DFT results

formula; symmetry; case; theory; result; measured
Cs2AsF5; Cmcm; -; HSE06 hybrid DFT; calculated least direct gap 6.60 eV; -
CdFeF6 (cadmium iron fluoride); C2; element: Li; r2SCAN+U; "mean binding energy of Li in the voids 6.60 eV per atom; mean voltage on filling with Li 6.60 V; swelling on filling with Li 2.1 %; energy above rivals once filled with Li -7 meV per atom; mean voltage of filling it with Li 6.60 V"; -
Ca5P3H; P63/mcm; -; r2SCAN meta-GGA; formation energy -1.26 eV per atom; -
RbMoI6; P21/m; -; r2SCAN+rVV10; net magnetic moment 0.00 μB per atom; -
Tl3CrCl5; I4/mcm; -; r2SCAN+U+rVV10; "largest atomic moment 3.33 μB; magnetisation 0.00 T; lead of parallel spins over the best other order -3 meV per magnetic atom"; -
LiClO4; Pmn21; -; r2SCAN+rVV10; formation energy -0.69 eV per atom; LiClO4 (Pnma): formation enthalpy = -92 kcal/mol
Li3VS4 (lithium vanadium sulfide); Pmn21; -; r2SCAN meta-GGA; volume 20.7 Å³ per atom; -
Co3FeO4; I222; -; r2SCAN+U; volume 12.0 Å³ per atom; -
Cs4BiSbCl12; R-3m; -; HSE06 hybrid DFT; calculated band gap 0.00 eV; -
Ca3La3Cr2N7 (calcium lanthanum chromium nitride); R3; -; r2SCAN meta-GGA; net magnetic moment 0.00 μB per atom; -
SbIBr2Cl8; P-1; -; r2SCAN+D4; volume 30.2 Å³ per atom; -
FeSbO4; I41md; share: 14; HSE06 with 14% exact exchange; band gap by HSE06 with 14% exact exchange 1.72 eV; -
LiSrFeF6; P21/c; -; r2SCAN+U; formation energy -3.31 eV per atom; -
LiCrVF6 (lithium chromium vanadium fluoride); P-31c; -; HSE06 hybrid DFT; net magnetic moment 0.67 μB per atom; -
Na4AgHg2Cd; P-4m2; -; r2SCAN meta-GGA; net magnetic moment 0.00 μB per atom; -
Ba4CoOS4; P4/nmm; -; r2SCAN meta-GGA; formation energy -2.08 eV per atom; -
intermetallic Pr3Lu2Au4; P63/mcm; -; r2SCAN meta-GGA; "density 11.18 g/cm³; states at Fermi level 0.815 per eV per atom"; -
perovskite CaRuO3; -; -; DFT (PBE); volume 11.6 Å³ per atom; volume = 11.29 Å³/atom (diffraction)
cubic perovskite CsCaF3; Pm-3m; -; G0W0@r2SCAN; calculated excess of the least direct gap over the band gap by G0W0, before the exciton 0.00 eV; -
Tl3CdSbO5; P-1; -; HSE06 hybrid DFT; calculated band gap 2.27 eV; -
IrTeI; P-3m1; -; r2SCAN+rVV10; "density 9.05 g/cm³; cohesive energy 4.06 eV/atom"; -
MnRuBr6 (manganese ruthenium bromide); P-31m; -; r2SCAN+U; volume 30.9 Å³ per atom; -
ordered K0.5Na0.5SrBi; I-42d; -; DFT (PBE); formation energy -0.66 eV per atom; -
NaBO2; Fd-3m; -; DFT (PBE); net magnetic moment 0.00 μB per atom; -
Ca2CrF6; Pmma; -; r2SCAN+U; "density 3.27 g/cm³; energy above competing phases 79 meV/atom"; -
KVO3 (potassium vanadium oxide); C2/c; -; DFT (PBEsol); volume 16.9 Å³ per atom; KVO3 (Pbcm): volume = 15.87 Å³/atom (diffraction)
ordered TlBr0.25Cl0.75; Im-3m; -; DD-RSH-CAM with spin-orbit coupling; calculated band gap 2.54 eV; -
Ti4VS5; P-6m2; -; r2SCAN meta-GGA; bulk modulus 129 GPa; -
PbS; P21/m; -; r2SCAN meta-GGA; volume 46.4 Å³ per atom; PbS (Fm-3m): volume = 25.86 Å³/atom (120 K, diffraction)
Na4Cr3O6 (sodium chromium oxide); R-3m; -; r2SCAN meta-GGA; "largest atomic moment 2.43 μB; magnetisation 0.00 T; size of the spin polarisation at Fermi level 0.0 %; lead of parallel spins over the best other order -22 meV per magnetic atom"; -
rocksalt TaC; Fm-3m; -; DFT (PBE); volume 11.2 Å³ per atom; volume = 11.04 Å³/atom (diffraction)
marcasite-type RuTe2; Pnnm; -; r2SCAN meta-GGA; formation energy -0.40 eV per atom; RuTe2 (Pa-3): formation enthalpy = -121.1 kJ/mol, or -0.4184 eV/atom (powder, 298.15 K, Knudsen effusion mass spectrometry at 860-1030 K)